Q: What does DFT-LDA give for MgO4Zn3 (space group P3m1) (uniaxial [0001] strain of -3%, laterally clamped)?
A: The calculated Eg^dir is 1.174 eV.
In the lab, MgO4Zn3 (alloy, P63mc) shows a band gap of 3.83 eV (film, optical absorption).

Q: What does HSE06@PBE give for Mg2ZnO3 (space group P-3m1) (+1% biaxial strain in the (0001) plane)?
A: The calculated Eg^dir is 5.302 eV.

Q: What does DFT-LDA give for Sn4Ge4Te9S3 (space group P1) (-4.5% uniaxial strain along [100], other dimensions held)?
A: The calculated Eg^dir is 0.237 eV.

Q: What does r2SCAN meta-GGA give for cubic perovskite cesium calcium fluoride (space group Pm-3m)?
A: The calculated Eg^dir is 8.066 eV.

Q: What does HSE06@PBE give for Pb8Cd2S5Te5 (space group Cm)?
A: The calculated Eg^dir is 1.359 eV.

Q: What does HSE06@PBE give for ilmenite-type lithium metaarsenate?
A: The calculated Eg^dir is 6.011 eV.

Task: estimate the GW (G0W0@PBEsol) result for 2H-GeSi.
Answer: calculated Eg^dir 0.909 eV

Q: What does HSE06@PBE give for Ag2GeMgTe4 (space group I-4) (-0.8% equibiaxial strain in (001)) (remark: doubtful: the step to a band edge, which was taken from another method's bands, may not hold here)?
A: The calculated Eg^dir is 1.018 eV.

Task: estimate the LDA+U result for BaCu2O2 (space group I41/amd) (-1.5% equibiaxial strain in (100)).
Answer: calculated Eg^dir 1.599 eV

Task: estimate the DFT-LDA result for cubic potassium antimonide.
Answer: calculated Eg^dir 0.974 eV
When K3Sb (Fm-3m) is measured, the band gap is 1.4 eV (cubic, p-type).

Task: estimate the rev-vdW-DF2 result for beta-bismuth monoiodide (space group C2/m) (+0.5% equibiaxial strain in (100)).
Answer: calculated Eg^dir 0.524 eV
Experimentally, unstrained BiI (C2/m) has a band gap of 0.09 eV (ARPES).

Q: What does HSE06@PBE give for Mg2PbSSe2 (space group Cmc21)?
A: The calculated Eg^dir is 3.090 eV.

Task: estimate the HSE06 hybrid DFT result for ZrSi4C5 (space group R3m).
Answer: calculated Eg^dir 1.304 eV

Task: estimate the HSE06@PBE result for HfO8Si3 (space group P2).
Answer: calculated Eg^dir 6.727 eV

Task: estimate the PBE0 result for AsGa6Sb5 (space group Cm).
Answer: calculated Eg^dir 1.095 eV

Task: estimate the GW (G0W0@PBE) result for zincblende zinc oxide.
Answer: calculated Eg^dir 1.685 eV
Experimentally, ZnO (F-43m) has a band gap of 3.27 eV (zinc blende).

Task: estimate the HSE06+D3(BJ) result for Na6SbBi (space group P-6m2).
Answer: calculated Eg^dir 0.468 eV

Q: What does HSE06@PBE give for Pb2HfSnO6 (space group Pmm2) (+1.6% uniaxial strain along [100], other dimensions held)?
A: The calculated Eg^dir is 3.635 eV.

Task: estimate the HSE06 hybrid DFT result for S7Sc2Ti2 (space group C2/m).
Answer: calculated Eg^dir 1.437 eV

Task: estimate the DFT (PBE) result for baddeleyite-type titanium dioxide (at 6 GPa).
Answer: calculated Eg^dir 2.333 eV
Experiment gives TiO2 (anatase, I41/amd) at ambient pressure a smallest direct gap of 3.5 eV.

Q: What does GLLB-SC give for a sheet of BrFN2Ti2?
A: The calculated Eg^dir is 1.676 eV.

Q: What does DFT (PBE) give for CdHgS3Zn (space group P3m1) (under biaxial strain of +2% in the (0001) plane, other dimensions fixed)?
A: The calculated Eg^dir is 0.410 eV.

Q: What does PW91 give for a sheet of GaSe (gallium selenide)?
A: The calculated Eg^dir is 2.204 eV.

Task: estimate the revPBE+D3(BJ) result for Mg4O7Zn3 (space group R3m) (+1% equibiaxial strain in (0001)).
Answer: calculated Eg^dir 2.459 eV

Task: estimate the HSE06 hybrid DFT result for GeSi9 (space group I-4m2).
Answer: calculated Eg^dir 1.105 eV

Task: estimate the DFT (PBE) result for Al2GaInN4 (space group P-42m) (uniaxially strained by -1% along [100]).
Answer: calculated Eg^dir 1.753 eV

Task: estimate the HSE03 result for CuKO4Sc2 (space group C2/m).
Answer: calculated Eg^dir 4.076 eV

Task: estimate the r2SCAN meta-GGA result for wurtzite zinc sulfide.
Answer: calculated Eg^dir 2.789 eV
When ZnS (P63mc) is measured, the band gap is 3.91 eV (2H, 2 K, gap at Gamma).

Q: What does HSE06@PBE give for GeRu2Si (space group P21) (uniaxial [001] strain of +1.6%, laterally clamped) (remark: doubtful: the gap is so narrow that the bands may be crossed or inverted)?
A: The calculated Eg^dir is 0.307 eV.
Experiment gives unstrained RuSi0.5Ge0.5 (alloy, P213) a band gap of 0.2 eV (electrical transport).

Task: estimate the r2SCAN meta-GGA result for Ga2InN3 (space group I-4m2) (+2% equibiaxial strain in (001)).
Answer: calculated Eg^dir 1.002 eV

Task: estimate the PBE0@PBE result for MgZnO2 (space group R3m) (+2.4% biaxial strain in the (0001) plane, other dimensions held).
Answer: calculated Eg^dir 4.029 eV
Measurements on MgZnO2 (alloy, P63mc) find a band gap of 4.5 eV (film).

Q: What does HSE06+D3(BJ) give for Cd2MgO4Zn (space group Amm2)?
A: The calculated Eg^dir is 1.910 eV.